rock-salt LiCl (Fm-3m): theory against experiment

Longitudinal speed of sound. Calculations give 5.556 km/s with PBEsol, 5.669 km/s with r2SCAN, 5.359 km/s with PET-OMat-S (machine-learned potential), 5.79 km/s with SCAN, 5.821 km/s with LDA, 5.358 km/s with PBE, 5.06 km/s with revPBE, 5.484 km/s with PET-OMAD-S (machine-learned potential), 5.79 km/s with r2SCAN+D3, 5.64 km/s with vdW-DF3-opt2, 5.62 km/s with vdW-DF-cx, 5.873 km/s with SevenNet-0 (machine-learned potential), 5.08 km/s with BLYP and 5.61 km/s with optB86b-vdW. Measurements give 5.273 km/s (rock salt, 295 K, Hill average of measured single-crystal constants, ultrasonic pulse).

Transverse speed of sound. Calculations give 3.276 km/s with SevenNet-0 (machine-learned potential), 3.146 km/s with PBE, 3.33 km/s with rev-vdW-DF2, 3.29 km/s with rVV10, 3.13 km/s with vdW-DF2, 3.313 km/s with PBEsol, 3.302 km/s with PBEsol+SOC, 3.281 km/s with MACE-MPA-0 (machine-learned potential), 3.37 km/s with r2SCAN, 3.42 km/s with r2SCAN+D4, 3.37 km/s with MS2, 3.463 km/s with LDA, 3.57 km/s with revPBE+D3 and 3.46 km/s with r2SCAN+rVV10. Experiment gives 3.06 km/s (at 298 K), 3.058 km/s (NaCl structure, polycrystal, derived from elastic constants and density, VRH average), 3.052 km/s (rock salt, 295 K, Hill average of measured single-crystal constants, ultrasonic pulse) and 3.108 km/s (rock salt, 300 K, Hill average of single-crystal constants, ultrasonic pulse).

Shear modulus. Calculations give 22.2 GPa with PBE0, 23.37 GPa with PET-OMAD-S (machine-learned potential), 26 GPa with r2SCAN+rVV10, 24 GPa with r2SCAN, 20.41 GPa with PBE, 22.1 GPa with HSE06, 27.61 GPa with LDA, 22.96 GPa with PET-MAD-S 1.6 (machine-learned potential), 25.14 GPa with SCAN, 24.3 GPa with vdW-DF-cx, 21.1 GPa with AM05, 22.3 GPa with SevenNet-0 (machine-learned potential), 23.84 GPa with PBEsol and 24.6 GPa with r2SCAN0. Measurements give 19.23 GPa (rock salt, 295 K, Hill average of measured single-crystal constants, ultrasonic pulse) and 20.04 GPa (rock salt, 300 K, Hill average of measured single-crystal constants, ultrasonic pulse).

Electronic dielectric constant. Calculations give 2.948 with PBE, 2.76 with B3LYP, 3.072 with PBEsol, 2.93 with r2SCAN with independent particles and HSE06's gap, on the r2SCAN structure, 2.83 with PBE0, 2.85 with HSE06, on the structure from r2SCAN+rVV10, 2.858 with r2SCAN+D3(BJ)-ATM, 2.81 with RPBE, 2.68 with r2SCAN with independent particles and G0W0's gap, on the r2SCAN structure, 3.18 with LDA, 2.83 with revPBE, 2.902 with RPBE+D3, 2.83 with HSE06 and 2.83 with r2SCAN. In the lab it is 2.75 (NaCl structure, 290 K) and 2.747.

Formation energy. Calculations give -1.988 eV/atom with PBE+D4, -2.125 eV/atom with r2SCAN+D4, -1.854 eV/atom with PBE, -1.946 eV/atom with MS2, -2.102 eV/atom with SCAN, -1.874 eV/atom with PET-OMAD-S (machine-learned potential), -2.038 eV/atom with LDA, -1.927 eV/atom with PBE+SOC, -1.929 eV/atom with BLYP, -1.945 eV/atom with HSE06, -2.133 eV/atom with vdW-DF2, -1.964 eV/atom with PET-OMat-S (machine-learned potential), -1.888 eV/atom with PBEsol and -1.955 eV/atom with PBE0. In the lab it is -408.8 kJ/mol, or -2.118 eV/atom (formation enthalpy, cubic, 298 K) and -400 kJ/mol, or -2.07 eV/atom (formation enthalpy, 298 K).

C12. Calculations give 22.6 GPa with HSE06, 23.09 GPa with LDA, 19.28 GPa with PBE+D3(BJ), 29.07 GPa with MACE-MPA-0 (machine-learned potential), 22.5 GPa with PBE0, 21.9 GPa with r2SCAN+D3, 20.95 GPa with PBEsol, 24 GPa with B3LYP, 20.7 GPa with optB86b-vdW, 21.77 GPa with PBE, 19.8 GPa with revPBE+D3, 19.4 GPa with vdW-DF-cx, 19.4 GPa with AM05 and 21.9 GPa with r2SCAN. Experiment gives 23.1 GPa (single crystal, 295 K) and 22.6 GPa (300 K).

Poisson's ratio. Calculations give 0.237 with PET-OMat-S (machine-learned potential), 0.274 with SevenNet-0 (machine-learned potential), 0.269 with MACE-MPA-0 (machine-learned potential), 0.24 with rVV10, 0.231 with HSE06, 0.23 with PBE0, 0.22 with r2SCANh, 0.226 with optB88-vdW, 0.236 with PBE, 0.224 with PBEsol, 0.22 with r2SCAN, 0.216 with r2SCAN+rVV10, 0.225 with LDA and 0.232 with MS2. Experiment gives 0.245 (298 K).

C11. Calculations give 73.6 GPa with HSE06+D3, 52.7 GPa with BEEF-vdW, 63.92 GPa with PBEsol, 40.3 GPa with RPBE, 63.3 GPa with r2SCAN, 62.5 GPa with r2SCAN0, 46.7 GPa with B3LYP, 55.9 GPa with HSE06, 56.4 GPa with PBE0, 41.5 GPa with revPBE, 61.71 GPa with PET-MAD-S 1.6 (machine-learned potential), 52.05 GPa with PBE, 76.89 GPa with LDA and 66.8 GPa with r2SCAN+rVV10. In the lab it is 49.4 GPa (300 K), 49.43 GPa (NaCl structure, single crystal, 298 K, adiabatic, ultrasonic) and 49.27 GPa (B1, single crystal, 298 K, adiabatic).

C44. Calculations give 25.89 GPa with PET-OMat-S (machine-learned potential), 26.1 GPa with B3LYP, 28 GPa with r2SCAN+D4, 27 GPa with r2SCAN, 26.7 GPa with optB88-vdW, 26.7 GPa with PBE0, 30.2 GPa with HSE06+D3, 24.95 GPa with PBE, 26.8 GPa with HSE06, 25.51 GPa with PBEsol, 28.5 GPa with MS2, 26.39 GPa with MACE-MPA-0 (machine-learned potential), 27.34 GPa with SCAN and 28.16 GPa with LDA. Experiment gives 24.6 GPa (rock-salt, single crystal, 298 K) and 24.95 GPa (B1, single crystal, 298 K, adiabatic).

Static dielectric constant. Calculations give 9.9 with revPBE+D3, 28.1 with BLYP, 10.35 with LDA, 14.5 with HSE06, 21.37 with RPBE+D3, 11.1 with PBE+D3, 11.39 with PBEsol, 20.8 with revPBE, 15.18 with PBE, 14.2 with PBE0, 12.3 with r2SCANh, 12.21 with r2SCAN, 11.33 with r2SCAN+D3(BJ)-ATM and 10.7 with r2SCAN+D3. In the lab it is 12 (NaCl type, infrared reflectivity oscillator fit), 11.05 (298 K, at 2 MHz), 11.86 (293 K) and 10.92 (low temperature).